Computed values

Ge2SnCl7F (Cm) by rev-vdW-DF2 (remark: doubtful) -> hole mass (harmonic mean over directions) 1.155 m_e
C6H10O3 (P32) by optB88-vdW -> volume 8.2 Å³/atom; vs expt.: volume = 8.81 Å³/atom (180 K, diffraction)
Mn4NiAl5 (P4/mmm) by vdW-DF-C09 -> calculated band gap 0.00 eV
Y7LuC3N (R3m), at 3 gigapascals by r2SCAN+SOC -> calculated band gap 0.00 eV
Li2HfZr3N6 (Cm), at 4 gigapascals by HSE06 hybrid DFT -> calculated band gap 2.77 eV
LaNi2AsN (Cmcm), applied [001]–[010] shear of +3% by DFT (PBEsol) -> reflectance at 589 nm 44.10 %, refractive index at 589 nm 2.542, extinction coefficient at 589 nm 2.376, refractive index at 193 nm 2.171, extinction coefficient at 193 nm 1.563
Ag5F4Cl (I4/m) by r2SCAN meta-GGA -> density 6.806 g/cm³, mean distance to the nearest neighbour 2.405 Å, lattice constant a 7.916 Å, lattice constant c 5.068 Å, mean distance from the Cl site to its 6 nearest neighbours 2.659 Å
Al4BP5 (R3m) by DFT (PBEsol) -> lowest optical phonon at the zone centre (negative if imaginary) 70.21 cm⁻¹
CuSnF6 (P-31c) by r2SCAN meta-GGA -> density 4.833 g/cm³, mean distance to the nearest neighbour 1.983 Å, lattice constant a 4.994 Å, lattice constant c 9.426 Å, mean distance from the Sn site to its 6 nearest neighbours 1.980 Å
FeCo2Rh (I4/mmm) by PET-OMat-S (machine-learned potential) -> volume 12.1 Å³/atom
NbMoSe4 (P-3m1) by rev-vdW-DF2 -> density of states within about 0.4 eV of the Fermi level 0.411 states/eV per atom
GaAlSe2 (I4/mcm), biaxially strained by +1.5% in the (001) plane, cell otherwise fixed by r2SCAN meta-GGA -> energy relative to the unstrained cell 1.866 meV/atom, mean in-plane stress, positive in tension 0.964 GPa
Ge3Si4C3 (Cm), +1.5% (100) biaxial strain by PET-OMAD-S (machine-learned potential) -> volume 14.4 Å³/atom
Sc2CrMnCSi2 (Cm), Cm-type order, 100% pairs of dissimilar atoms by r2SCAN meta-GGA (remark: doubtful) -> volume 14.5 Å³/atom
corundum-type Mg4Ta2O9 (P-3c1), +1% (11-20) biaxial strain by rev-vdW-DF2 -> calculated smallest direct gap 4.346 eV
Mn2IrNi3Ga2 (P-4m2) by DFT (PBEsol) -> longitudinal speed of sound in a polycrystal 5.250 km/s, transverse speed of sound in a polycrystal 2.630 km/s, elastic Debye temperature 382.1 K
m-HfO2, applied [010]–[001] shear of +1.5% by HSE06+BSE -> refractive index at 589 nm with excitons 2.221; vs expt.: HfO2 (monoclinic, P21/c): refractive index = 2.03 (film, at 550 nm, spectroscopic ellipsometry)
HfTa3Si2C6 (P3m1) by MS-PBEl -> energy of formation 0.03 eV/atom
Cs2PdHgBr6 (I4/mmm), -2% strain applied along the [100] axis by DFT (PBEsol) -> energy relative to the unstrained cell 0.682 meV/atom, uniaxial stress, positive in tension -0.337 GPa
TaMnNi2 (P4/mmm) by PBEsol+DMFT -> largest lasting moment of a d shell in the paramagnet 1.346 μB, largest instantaneous moment of a d shell 2.279 μB, mass enhancement of the quasiparticles 2.510
C6H4BCl3N2S (C2/m) by HSE06+D3(BJ) -> energy of formation -0.26 eV/atom
Pb2Sn2S3Te (Pmm2) by DFT (PBEsol) -> energy of formation -0.42 eV/atom
Cu8Ge (I4/mmm), at 5 gigapascals by r2SCAN meta-GGA -> lattice constant a 7.538 Å, lattice constant c 3.647 Å, density 9.310 g/cm³, mean distance to the nearest neighbour 2.496 Å, shortest distance from Ge to its first shell of neighbours 2.528 Å, longest distance from Ge to its first shell of neighbours 2.557 Å
ScCrW4 (Cm) by PET-OMAD-S (machine-learned potential) -> volume 15.5 Å³/atom